Computed values

| Crystal | Symmetry | Case | Method | Volume per atom [Å³ per atom] | measured |
|---|---|---|---|---|---|
| Ba₂Zn₁₁Mn₂As₂Te₆Se₆ | P-4m2 | - | r2SCAN+rVV10 | 25 | - |
| Sr₂CuTaO₆ | I4/m | - | r2SCAN+U | 12 | - |
| GdCu3O3 | P2/c | - | DFT-r2SCAN | 14 | - |
| TiMn₂ | Fd-3m | spin-unpolarized | DFT-r2SCAN | 12 | TiMn2 (P63/mmc): volume = 13.38 Å³/atom (diffraction) |
| SrMnO2(SO4) | P21 | - | r2SCAN+U | 13 | - |
| FePt₂Cr₂Te₄ | P3m1 | - | DFT-r2SCAN | 25 | - |
| Mg7B | R-3m | - | DFT-r2SCAN | 20 | - |
| LaCoInO₅ | Pmmm | - | r2SCAN+U | 14 | - |